Computed values

Compound	Space group	Case	Method	Remark	Result	experiment
GaAl3AsSb3	R3m	-3% uniaxial strain along [1-100]	r2SCAN	-	strain energy per atom 7.282 meV atom⁻¹; tension-positive uniaxial stress -2.790 GPa	-
rutile SnO2	P42/mnm	-	PBEsol+D3	-	cell volume per atom 12 Å³ per atom	volume = 11.91 Å³/atom (diffraction)
monoclinic Ga4InAlP4Sb2	C2	-	PBEsol	-	Vickers hardness (empirical model) 5.702 GPa; longitudinal wave speed cL in a polycrystal 5.067 km/s; transverse sound velocity vt of the polycrystalline aggregate 2.858 km/s; Debye temperature (elastic) 330.0 K	-
orthorhombic PtMn	Pmma	-	PET-OMat-S (machine-learned potential)	doubtful: it relaxed to a cell whose proportions differ from the given one's by over 8%	cell volume per atom 15 Å³ per atom	PtMn (P4/mmm): volume = 14.66 Å³/atom (diffraction)
Ca3CuAg2	P4/mmm	-	HSE06	without LO-TO splitting	highest optical phonon frequency at Γ 163 cm-1	-
tetragonal Cd3La2Ca	P4/mmm	lattice fixed to that of CaLa2Zn3	BEEF-vdW	-	near-Fermi-level density of states (DOS, window half-width ≈ 0.2 eV) 0.944 states/eV per atom	-
orthorhombic ordered Ga0.4Al0.6P0.6As0.4	Imm2	-	DD-RSH-CAM	-	calculated min. direct gap 2.413 eV	-
tetragonal Li5PS	P4/mmm	[001] axis strained by +1.6%, remaining dimensions unchanged	PBEsol	-	calculated band gap 1.3 eV	-
monoclinic ZnCu2GeS3Te	Cm	-	r2SCAN0	-	cell volume per atom 20 Å³ per atom	-
1T-SnSe2	P-3m1	+1.5% biaxial strain in the (0001) plane	r2SCAN+D3(BJ)	-	strain energy per atom 4.540 meV atom⁻¹; mean in-plane stress (negative in compression) 1.821 GPa	-
Mg2SiO4	Fd-3m	-	LDA	-	cell volume per atom 9 Å³ per atom	volume = 9.36 Å³/atom (diffraction)
tetragonal AlAgZr2	P4/mmm	+1% strain applied along the [110] axis	PBEsol	-	lowest Γ-point phonon frequency excluding acoustic modes (imaginary reported as negative) 112.9 cm-1	-
monoclinic AgCoTe4	P2/m	P = 1.5 GPa	HISS	-	lowest Γ-point phonon frequency excluding acoustic modes (imaginary reported as negative) 65.65 cm-1	-
orthorhombic VScO4	Cmcm	-	vdW-DF3-opt1	-	cell volume per atom 13 Å³ per atom	VScO4 (I41/amd): volume = 11.72 Å³/atom (diffraction)
Cd3ZnSe3Te	Cm	at 3 GPa	r2SCAN	-	calculated band gap 1.0 eV	-
2H delafossite CuYO2	-	-	PBEsol+U	-	cell volume per atom 15 Å³ per atom	-
triclinic ordered KCaI2.5Br0.5	P1	-	r2SCAN+rVV10	-	average electron effective mass 0.33 m₀	-
tetragonal ordered HgGe0.5Si0.5As2	I-4	+1% strain applied along the [001] axis	PBEsol	-	cell volume per atom 25 Å³ per atom	-
tetragonal WCr3Sb8	P422	-	PBEsol	-	lowest Γ-point phonon frequency excluding acoustic modes (imaginary reported as negative) 63.80 cm-1	-
orthorhombic InCdRh	Imma	-	HSE06	-	B0 103 GPa	-
trigonal Cd2ZnSTe2	P3m1	-	PBEsol	-	lowest Γ-point phonon frequency excluding acoustic modes (imaginary reported as negative) 21.51 cm-1	-
monoclinic ordered SbN2Se0.5S1.5	Cm	-	rVV10	doubtful: the differences between the cells may be largely numerical noise or rounding	maximum zone-centre phonon frequency ω_max of the modelled cell 2306 cm-1	-
trigonal ordered Mg0.5Zn0.5S0.75Se0.25	P3m1	-	r2SCAN	-	calculated band gap 2.7 eV	-
cubic PtMoNb2	Fm-3m	-	HSE06	-	lowest Γ-point phonon frequency excluding acoustic modes (imaginary reported as negative) 108.5 cm-1	-